Simulation summary

Calculations on LiCuHfBr6 (R3) (+1.5% shear strain between [1-100] and [0001]) with rVV10 yield an energy relative to the unstrained cell of 0.107 meV/atom and a shear stress of 0.084 GPa.
With vdW-DF2, we obtain for RbRhTe2 (R3m) (remark: doubtful) a hole mass (harmonic mean over directions) of 3.027 m_e.
With vdW-DF-cx, we obtain for Ga5 Rh1 Zr3 (#189) a density of states within about 0.2 eV of the Fermi level of 0.392 states/eV per atom.
With r2SCAN, we obtain for L12 titanium trialuminide (#221) a density of states within about 0.2 eV of the Fermi level of 0.552 states/eV per atom and a mean Fermi velocity of 5.416 10⁵ m/s.
With HSE06, we obtain for Al1 Ga2 In1 N2 Sb2 (#6) a density of states within about 0.2 eV of the Fermi level of 0.222 states/eV per atom.
Calculations on LaIr3Ni2 (P6/mmm) with MS-PBEl yield a density of states within about 0.2 eV of the Fermi level of 0.832 states/eV per atom.
With PBEsol, we obtain for Cd6 S3 Se2 Te1 (#156) a lowest optical phonon at the zone centre (negative if imaginary) of 20.00 cm⁻¹.
With PBEsol+D3, we obtain for CuAgIn2Se2Te2 (P1) (+1.5% shear strain between [010] and [100]) (remark: doubtful: the gap is so narrow that the bands may be crossed or inverted) a calculated smallest direct gap of 0.047 eV.
Calculations on Na2 O4 Si1 Sr1 (#121) with OFR2 yield a hole mass (harmonic mean over directions) of 3.608 m_e.
Calculations on Ca1 Cd2 Ga2 N4 (#8) with LMBJ yield a mean electron effective mass of 0.23 m_e.
Calculations on TiAg2 (P6/mmm) with LDA (VWN) yield a density of states within about 0.4 eV of the Fermi level of 0.830 states/eV per atom.
Calculations on Cs4 Cu4 Se3 Te1 (#8) with HSE06 yield a calculated band gap of 2.72 eV.
Calculations on Se3 Te1 Zn4 (#8) with HSE06 yield a formation energy of -0.68 eV/atom.
Calculations on 2H-tungsten diselenide (#194) with r²SCAN+D3(BJ) yield a volume of 20.5 Å³/atom. In experiments on it, the volume is 20.26 Å³/atom (diffraction).
Calculations on γ-molybdenum monocarbide (#187) (ε_biax = +2% in the (0001) plane) with TM yield a volume of 10.6 Å³/atom.
Calculations on In3 N1 P2 (#119) with PET-OMat-S (machine-learned potential) yield a mean lattice thermal conductivity at 300 K of 26.64 W/(m K), a lattice thermal conductivity across the c axis at 300 K of 28.61 W/(m K) and a mean lattice thermal conductivity at 300 K with a single isotope of each element of 26.73 W/(m K).